Computed values

With HSEsol, we obtain for layered perovskite distrontium ruthenate (I4/mmm) a Debye temperature TD of 512 K. In the lab, it shows a Debye temperature of 417 K (polycrystal, calorimetric, low-temperature limit, fit 4-12 K, relaxation calorimetry).
Calculations on α-copper indium diselenide with HSE yield a Debye temperature TD of 234 K. When it is measured, the Debye temperature is 221.9 K (chalcopyrite).
With r2SCANh, we obtain for spinel FeCr2S4 (Fd-3m) a Debye temperature TD of 421 K. When it is measured, the Debye temperature is 250 K (cubic spinel, Moessbauer Debye temperature, Moessbauer spectroscopy).
With PBE0, we obtain for titanium silicon carbide MAX phase a Debye temperature TD of 856 K. In experiments on it, the Debye temperature is 813 K (312 MAX phase, from elastic constants).
With PBE0, we obtain for antifluorite magnesium silicide a Debye temperature TD of 595 K. Experimentally, it has a Debye temperature of 398 K.
Calculations on potassium (K) (Im-3m) with HSE yield a Debye temperature TD of 96.7 K. Experimentally, it has a Debye temperature of 99 K (average value).
With r²SCAN, we obtain for zinc-blende BP (F-43m) a Debye temperature TD of 1097 K. As measured, BP (F-43m) has a Debye temperature of 985 K.
With HSEsol, we obtain for marcasite chromium diantimonide a Debye temperature TD of 297 K. Experiment gives CrSb2 (Pnnm) a Debye temperature of 281 K (orthorhombic marcasite, single crystal, calorimetric, heat capacity).
With HSE, we obtain for rock-salt hafnium nitride (Fm-3m) a Debye temperature TD of 512 K. In experiments on it, the Debye temperature is 421 K (calorimetric).
With r2SCANh, we obtain for LaOs4Sb12 (Im-3) a Debye temperature TD of 300 K. In experiments on it, the Debye temperature is 270 K (single crystal, calorimetric, relaxation calorimetry).
With B3LYP, we obtain for marcasite-type iron diselenide a Debye temperature TD of 446 K. In the lab, FeSe2 (Pnnm) shows a Debye temperature of 366 K (calorimetric, low-temperature limit).
With r2SCAN0, we obtain for KAl3(SO4)2(OH)6 (R-3m) a Debye temperature TD of 678 K.
Calculations on griceite (lithium fluoride) with HSEsol yield a Debye temperature TD of 755 K. In experiments on it, the Debye temperature is 732 K (measured at about half the Debye temperature).
Calculations on alpha-tungsten carbide with HSE yield a Debye temperature TD of 680 K. In experiments on it, the Debye temperature is 621 K (calorimetric, per gram-atom basis, average or preferred value, low-temperature heat capacity).
Calculations on nickel oxide (NiO) (Fm-3m) with r2SCANh yield a Debye temperature TD of 638 K. Experimentally, NiO (Fm-3m) has a Debye temperature of 595 K (NaCl structure, calorimetric).
Calculations on V2CAs (P63/mmc) with B3LYP yield a Debye temperature TD of 642 K. Experimentally, it has a Debye temperature of 444 K (211 MAX phase, calorimetric).